formula  space group  case  measured  method  remark  result
PtSi2Ti(010) surface  P21/m  t_film = 7.4 Å  -  DFT-PBE  -  work function Φ 4.39 eV
Hf3N2Ti(010) surface  Amm2  t_film = 7.5 Å  -  revPBE  -  density of electronic states g(E) within roughly 0.2 eV on either side of the Fermi level 0.860 states/eV per atom
Si2COS  Cc  (010) surface, 6.2 Å film  -  DFT-PBEsol  -  VBM depth below vacuum 6.47 eV
beta-Ge3N4(0001) surface  -  t_film = 4.6 Å  -  DFT-PBEsol  -  VBM depth below vacuum 6.14 eV
MgZnAl4O8  F-43m  -  -  LDA+U  -  m_h* (harmonic average over directions) 2.145 m0; energy relative to the composition-weighted average of ZnAl2O4 and MgAl2O4 in their Fd-3m forms -1.571 meV per atom
O2Si(110) surface  I-4  t_film = 18.8 Å  -  DFT-PBE  -  average nearest-neighbor distance 1.622 Å; extent of the slab's atomic coordinates along the surface normal 18.22 Å; shortest interatomic contact 1.533 Å
NbO8Ti2V  P1  lead incorporated on the titanium sublattice (Pb_Ti) (site 2 of 2), 1 in every 6 substituted  -  DFT-PBEsol  -  total spin moment per cell 4 μ_B; maximum spin magnetic moment on a single atom 1.414 μ_B
Nb2VN3  P-6m2  neutral N vacancy (next to 3 Nb and 3 V), 24-atom cell, from the pure elements  -  DFT-PBE  -  ΔE_f 3.97 eV
Al4CuPt  R-3m  tin incorporated on the aluminum sublattice (SnAl) (10-fold site), 1 in every 16 substituted  -  SevenNet-0 (machine-learned potential)  -  energy of substitution 0.42 eV
Al3PSb2(110) surface  Cmc21  t_film = 12.5 Å  -  DFT-HSE06  -  computed energy band gap 1.87 eV
AlCuNi  P3m1  platinum incorporated on the nickel sublattice (PtNi), 1 in every 9 substituted  -  DFT-PBE  -  energy of substitution -0.76 eV
wurtzite InN(11-20) surface  -  t_film = 9.0 Å  -  DFT-PBE  -  VBM depth below vacuum 5.35 eV
GeHfScSi  Pmn21  -  -  DFT-PBEsol  -  lattice constant a 3.719 Å; lattice parameter b 7.175 Å; lattice constant c 5.272 Å; D_calc 7.654 g/cm^3; average nearest-neighbor distance 2.600 Å; Sc–neighbour distance averaged over the 7 closest atoms 2.790 Å
Si4TiZr(010) surface  Amm2  t_film = 5.4 Å  -  DFT (LDA)  -  density of electronic states g(E) within roughly 0.2 eV on either side of the Fermi level 0.803 states/eV per atom
Al2GaSb3  P3m1  neutral missing gallium atom (VGa), 24-atom host supercell, chemical potentials taken from the elemental phases  -  r2SCAN+D3(BJ)  doubtful: it includes the strain energy of another functional's geometry  ΔE_f 2.62 eV
MoO4W  Cm  freestanding sheet, 1L  -  PBE+D3(BJ)  -  average nearest-neighbor distance 2.031 Å; thickness between the outermost atoms 2.464 Å; lattice constant a 2.821 Å; lattice parameter b 4.886 Å
Mg3As2  Pn-3m  -  volume = 22.70 Å³/atom (diffraction)  DFT-r2SCAN  -  atomic volume 23.4 A^3/atom
AsGa  P-3m1  zinc incorporated on the gallium sublattice (ZnGa), 1 in every 18 substituted  -  DFT-PBE  -  density of electronic states g(E) within roughly 0.4 eV on either side of the Fermi level 0.474 states/eV per atom
B19′ NiTi(010) surface  -  t_film = 11.9 Å  -  CHGNet 0.3.0 (machine-learned potential)  -  surface formation energy 1.27 J/m2
SeTi  P63/mmc  -  SeTi (phase not stated): formation enthalpy = -222 kJ/mol, or -1.15 eV/atom (298.15 K, provisional value, uncertainty 42 kJ/mol, phase homogeneity range uncertain, calorimetry)  DFT-r2SCAN  doubtful: it includes the strain energy of another functional's geometry  E_form -1.22 eV per atom
WC-type NbN  P-6m2  C substituting for N, 1 in 18  -  DFT-PBEsol  -  lattice constant a 2.939 Å; lattice constant c 2.853 Å; mean distance between the dopant and its 6 nearest neighbours 2.216 Å; volume change per atom 0.221 %
ZrTiN2  P-6m2  -  -  PET-OMat-S (machine-learned potential)  -  E_form -1.66 eV per atom
C2TaV  R-3m  tungsten incorporated on the tantalum sublattice (W_Ta), 1 in every 7 substituted  -  WC  doubtful: it includes the strain energy of another functional's geometry  energy of substitution 1.57 eV
Al2Zn(10-10) surface  P-3m1  t_film = 7.3 Å  -  r2SCAN+D4  doubtful: it includes the strain energy of another functional's geometry  surface formation energy 1.09 J/m2
GeMgO3 ilmenite  -  gallium incorporated on the magnesium sublattice (GaMg), 1 in every 8 substituted  undoped GeMgO3 (Pbca): optical gap = 5.68 eV (polycrystal, 295 K, diffuse reflectance)  DFT-r2SCAN  -  computed largest energy gap near the Fermi level 4.168 eV; computed HOMO-LUMO energy gap ΔE_HL 0.000 eV
HfN3TiZr(010) surface  Imm2  t_film = 6.7 Å  -  DFT-PBE  -  average nearest-neighbor distance 2.163 Å; extent of the slab's atomic coordinates along the surface normal 4.660 Å; shortest interatomic contact 2.043 Å
CoHfNiSi2(100) surface  I-4m2  t_film = 7.5 Å  -  DFT-PBE  -  work function Φ 4.44 eV
orthorhombic F2Pb(001) surface  -  t_film = 7.8 Å  -  CHGNet 0.3.0 (machine-learned potential)  -  surface formation energy 0.16 J/m2
Cd3Th(0001) surface  P63/mmc  t_film = 9.8 Å  -  DFT-PBEsol  -  surface formation energy 1.05 J/m2
L12 Ni3Pt  -  silver incorporated on the platinum sublattice (AgPt), 1 in every 8 substituted  -  DFT-PBE  -  density of electronic states g(E) within roughly 0.4 eV on either side of the Fermi level 1.511 states/eV per atom; spin polarisation in the vicinity of the Fermi level -55.23 %; total spin moment per cell 18.18 μ_B; maximum spin magnetic moment on a single atom 0.671 μ_B
AgAu  P4/mmm  -  -  PET-OMat-S (machine-learned potential)  -  compression modulus 109 GPa
AlBi2In  R-3m  -  -  DFT (LDA)  -  density of electronic states g(E) within roughly 0.2 eV on either side of the Fermi level 0.618 states/eV per atom